Simulation summary

With vdW-DF2, we obtain for the indium aluminum antimonide InAl$_{4}$Sb$_{5}$ (R3m) (pressure: 2 GPa) (remark: doubtful) a mean electron effective mass of 0.09 m_e.
Calculations on SbSBr (Pnma) ((100) plane strained biaxially by +2.4%) with PBE+D3(BJ) (remark: doubtful: the k-points may have missed a band edge, or a crossing of bands) yield a mean electron effective mass of 0.40 m_e.
With PBE+D3(BJ), we obtain for SnSSe (P-3m1) (-0.8% biaxial strain in the (0001) plane) a strain normal to the (0001) plane of 0.786 %.
With PBE0@PBE, we obtain for SnSi$_{5}$Ge$_{6}$ (Pmm2) (-0.75% strain applied along the [010] axis) (remark: doubtful: the step to a band edge, which was taken from another method's bands, may not hold here) a theoretical band gap of 1.4 eV.
Calculations on GeZrO$_{3}$ (Pm$\bar{3}$m) with PBEsol yield a density of 5.182 g/cm³, a mean distance to the nearest neighbour of 2.209 Å, a lattice constant a of 4.079 Å and a mean distance from the Ge site to its 12 nearest neighbours of 2.885 Å.
With MACE-MPA-0 (machine-learned potential), we obtain for the lead bismuth gallium telluride PbBiGaTe$_{4}$ (I$\bar{4}$m2) a volume of 35 Å³/atom.
With PET-MAD-S 1.6+D3(BJ) (machine-learned potential), we obtain for LaAgSeTe (R3m) (remark: doubtful: it relaxed to a cell whose proportions differ from the given one's by over 8%) a volume of 28 Å³/atom.
Calculations on the strontium titanium lead oxide Sr$_{2}$TiPbO$_{6}$ (P4/mmm) (pressure: 6 GPa) with PBE yield a volume of 13 Å³/atom.
Calculations on a sheet of NbSe2 (-0.75% biaxial strain in its plane) with GFN1-xTB (tight binding) (remark: without LO-TO splitting) yield a highest zone-center phonon frequency of 273 cm-1.
Calculations on matlockite (PbFCl) (biaxially strained by -3% in the (100) plane, cell otherwise fixed) with LDA yield an energy relative to the unstrained cell of 17.16 meV/atom and a mean in-plane stress, positive in tension of -5.234 GPa.
With PBEsol, we obtain for tetragonal spinel LiZnNbO$_{4}$ (-0.8% strain applied along the [001] axis) a mean transverse strain of 0.305 %.
Calculations on MoSSe (P$\bar{6}$m2) with vdW-DF-C09 yield a hole mass (harmonic mean over directions) of 0.820 m_e.
With MACE-MPA-0 (machine-learned potential), we obtain for the indium gallium aluminum phosphide In$_{2}$Ga$_{2}$AlP$_{5}$ (R3m) (pressure: 1 GPa) a volume of 23 Å³/atom.
Calculations on TiSiO$_{4}$ (Cmmm) (+2.4% strain along [100], no Poisson relaxation) with PBE (remark: doubtful) yield a mean electronic relative permittivity of 5.789.
With r²SCAN+rVV10, we obtain for the zirconium tungsten nitride ZrWN$_{2}$ (P4/mmm) a density of states within about 0.2 eV of the Fermi level of 0.514 states/eV per atom and a mean Fermi velocity of 5.955 10⁵ m/s.
With PBEsol, we obtain for the Li-Mg-Pt-Sn compound LiMgPtSn (F$\bar{4}$3m) a density of states within about 0.2 eV of the Fermi level of 0.268 states/eV per atom, a mean Fermi velocity of 9.720 10⁵ m/s, a shear modulus (Hill average) of 45.62 GPa, a Young's modulus (Hill average) of 118.4 GPa, an elastic constant C11 of 125.5 GPa and an elastic constant C12 of 83.59 GPa.
Calculations on the indium gallium antimonide In$_{4}$GaSb$_{5}$ (Imm2) (sheared by +2.4% between the [010] and [100] axes) with PET-MAD-S 1.6 (machine-learned potential) yield an energy relative to the unstrained cell of 0.834 meV/atom and a shear stress of 0.338 GPa.
With PBE, we obtain for the strontium magnesium tungsten oxide Sr$_{2}$MgWO$_{6}$ (I4/m) ((001) plane strained biaxially by -1%) a mean electron effective mass of 1.25 m_e.
Measurements on unstrained Ni3Sn2S2 (R-3m) find a volume of 16.19 Å³/atom (diffraction). Calculations on shandite Ni$_{3}$Sn$_{2}$S$_{2}$ ((10$\bar{1}$0) plane strained biaxially by -0.5%) with PBEsol yield a volume of 16 Å³/atom.
In experiments on unstrained SnO2 (tetragonal, P42/mnm), the band gap is 3.6 eV. With HSE06@PBE, we obtain for anatase-type SnO$_{2}$ (-1% strain applied along the [110] axis) a theoretical band gap of 3.3 eV.
With PET-OMat-S (machine-learned potential), we obtain for the hafnium titanium silicide HfTi$_{7}$Si$_{8}$ (Cm) (-1.6% strain applied along the [010] axis) an energy relative to the unstrained cell of 2.244 meV/atom and a uniaxial stress, positive in tension of -2.921 GPa.
Calculations on the magnesium yttrium telluride MgY$_{2}$Te$_{4}$ (P$\bar{6}$m2) ((0001) plane strained biaxially by -1%) with PBE yield a hole mass (harmonic mean over directions) of 0.704 m_e, an energy relative to the unstrained cell of 1.518 meV/atom and a mean in-plane stress, positive in tension of -0.594 GPa.
Calculations on the scandium tantalum oxide ScTaO$_{4}$ (P2$_{1}$) with LDA (remark: doubtful: it includes the strain energy of another functional's geometry) yield a formation energy of -3.6 eV/atom.
With r²SCAN, we obtain for Zr$_{2}$GeSiO$_{8}$ (I$\bar{4}$) (remark: doubtful: the result may have an error that comes from the set-up or the analysis) a mean distance from the Zr site to its first shell of neighbours of 2.177 Å.
With PBE, we obtain for the mercury zinc telluride Hg$_{2}$ZnTe$_{3}$ (C2) (biaxially strained by +2% in the (100) plane, cell otherwise fixed) a theoretical band gap of 0.6 eV.
Calculations on the thallium lead copper oxide Tl$_{2}$Pb$_{2}$CuO$_{6}$ (I4/mmm) (pressure: 7.5 GPa) with PBE yield a volume of 14 Å³/atom.
Calculations on the Ta-Nb-Pb compound Ta$_{3}$Nb$_{3}$Pb$_{2}$ (R32) with PET-OMAD-S (machine-learned potential) yield an elastic constant C44 of 60.83 GPa.
Calculations on a freestanding sheet of cadmium calcium chloride CdCaCl$_{4}$ with PBE yield a theoretical band gap of 4.0 eV.
Calculations on Ga8Se5S3 (P3m1) (+1% biaxial strain in the (0001) plane) with r²SCAN+D3(BJ)-ATM yield a theoretical band gap of 1.4 eV.
Calculations on Ge$_{2}$SSe (R$\bar{3}$m) with PBEsol yield a density of 5.255 g/cm³, a mean distance to the nearest neighbour of 2.706 Å, a lattice constant a of 3.857 Å, a lattice constant c of 18.86 Å and a mean distance from the Ge site to its 6 nearest neighbours of 2.726 Å.
With PBEsol, we obtain for the lithium cobalt titanium oxide Li$_{2}$CoTiO$_{4}$ (P2/m) a largest spin moment on one atom of 0.916 μB.
Calculations on the Cu-Pt-Ga compound Cu$_{6}$PtGa (P4/mmm) ((110) plane strained biaxially by -3%) with MACE-MPA-0 (machine-learned potential) yield a volume of 12 Å³/atom.